Task: estimate the r2SCAN+rVV10 result for LiGe3N4 (Imm2).
Answer: theoretical density 4.54 g/cm^3, energy above the convex hull of competing phases 140 meV atom⁻¹ and cohesive energy 4.41 eV/atom

Task: estimate the r2SCAN with independent particles and HSE06's gap, at long wavelengths result for Zn$_{2}$TiGeN$_{4}$ (Pc) (gap: HSE06, wavelength: 589, thickness: 500).
Answer: zero-frequency IPA refractive index n(0) 2.41 and zero-frequency birefringence at the independent-particle level 0.039

Task: estimate the r2SCAN+rVV10, without spin-orbit coupling, averaged at 300 K, over all directions result for orthorhombic Sb$_{2}$Se$_{3}$ (Pnma).
Answer: avg. m$_{h}$* 0.91 m_0

Q: What does r²SCAN give for Pb$_{4}$Hf$_{3}$TiO$_{12}$ (R3)?
A: The total magnetic moment per atom is 0.00 Bohr magnetons per atom.

Q: What does r2SCAN+rVV10 give for NaSc2AsS2 (R-3m)?
A: The theoretical density is 3.43 g/cm^3 and the cohesive energy is 4.98 eV/atom.

Q: What does r2SCAN+U give for the (001) surface of NiCr2O7 (P21/c)?
A: The valence band maximum below the vacuum level is 8.26 eV.

Task: estimate the r2SCAN+rVV10 result for Sr2PrY2As4Br (R-3m).
Answer: rigidity modulus 37 GPa and elastic modulus (E) 91 GPa

Task: estimate the r²SCAN result for Ra$_{4}$Ba$_{2}$Hf$_{5}$TiO$_{18}$ (Amm2).
Answer: bulk modulus B$_{0}$ 159 GPa

Q: What does r²SCAN give for CrGeTaN$_{4}$ (P4$_{1}$22)?
A: The maximum on-site magnetic moment is 2.25 μB, the μ$_{0M}$ is 0.00 T and the energetic preference for ferromagnetism over the lowest-lying alternative ordering is -105 meV per magnetic atom.

Q: What does the bands' velocities (r2SCAN, with PBEsol's spin-orbit correction) give for ScHf2B2N2 (P63/mmc) (spin-orbit: if heavy)?
A: The plasma frequency (r2SCAN, with any SOC correction) is 4.07 eV.

Q: What does r2SCAN, with independent particles give for In$_{3}$SnO$_{6}$ (R$\bar{3}$)?
A: The film extinction coefficient at 193 nm is 0.75, the n$_{film}$(193 nm) is 2.18 and the film thickness required to reach an optical density of 3 at 193 nm is 139 nm.

Task: estimate the HSEsol result for Pb$_{4}$CuSe$_{4}$Cl (P3m1).
Answer: total magnetic moment per atom 0.00 Bohr magnetons per atom

Task: estimate the r²SCAN result for Mg2Rh3B2 (Cmmm).
Answer: atomic volume 12.3 Å3/atom

Q: What does r²SCAN give for a (010)-oriented B$_{2}$O$_{3}$-II surface?
A: The valence band maximum below the vacuum level is 8.27 eV.

When CaTe (Fm-3m) is measured, the optical gap is 4.1 eV.
Q: What does an optimally tuned hybrid with spin-orbit coupling give for NaCl-type CaTe?
A: The calculated band gap is 2.68 eV.

Task: estimate the a switching path (energies and Berry phases in r2SCAN) result for LiAl$_{2}$NbN$_{4}$ (Pmn2$_{1}$).
Answer: theoretical polarization switching field 18.8 MV/cm

Q: What does r²SCAN give for Yb$_{2}$OsH$_{6}$ (Fm$\bar{3}$m)?
A: The theoretical density is 9.81 g/cm^3, the energy above the convex hull of competing phases is -152 meV atom⁻¹ and the cohesive energy is 3.59 eV/atom.

Task: estimate the HSE result for TlCu$_{3}$Sc$_{2}$S$_{5}$ (Cmcm) (temperature: 300).
Answer: HSE06 BTE lattice thermal conductivity κ$_{L}$ in the best-conducting direction at 300 K 1.48 W/(m·K), average lattice thermal conductivity without isotope scattering at 300 K from the Boltzmann transport equation using HSE06 1.04 W/(m·K), 4ph share of the total scattering rate of heat-carrying phonons at 300 K (HSE06 phonon BTE) 15.8 %, phonon mean free path at 50% cumulative lattice thermal conductivity at 300 K (BTE, HSE06) 11.1 nm, a-axis lattice thermal conductivity at 300 K (BTE, HSE06) 1.48 W/(m·K) and κ$_{ph}$,b (300 K, HSE06 BTE) 0.66 W/(m·K)

Task: estimate the r²SCAN result for a (101)-oriented TlCuHfS$_{3}$ surface (Pnma).
Answer: surface formation energy 0.33 J/m2

Q: What does TASK give for In2ZrS5 (P-3m1)?
A: The calculated band gap is 1.47 eV.

Q: What does HSE give for PbCu2SiS4 (P3121)?
A: The atomic volume is 20.4 Å3/atom.

Task: estimate the r²SCAN result for a (10$\bar{2}$)-oriented TaMo$_{3}$O$_{8}$ surface (P1).
Answer: surface formation energy 1.52 J/m2

Q: What does r2SCAN+rVV10 give for Sr2AlWO6 (Fm-3m)?
A: The spin polarization of the current (negative for minority spin) is 100 %, the rms electron velocity at the Fermi level is 2.51 10⁵ m/s, the lowest plasma frequency ω$_{p}$ along any direction is 2.19 eV, the product of bulk resistivity and electron mean free path is 27.7 10⁻¹⁶ Ω m², the ρλ figure of merit along the optimum axis is 27.7 10⁻¹⁶ Ω m² and the resistivity scaling figure of merit ρ$_{0}$ × λ (worst axis) is 27.7 10⁻¹⁶ Ω m².

Q: What does r²SCAN give for a (100)-oriented chalcopyrite ZnSiAs$_{2}$ surface?
A: The surface formation energy is 0.91 J/m2.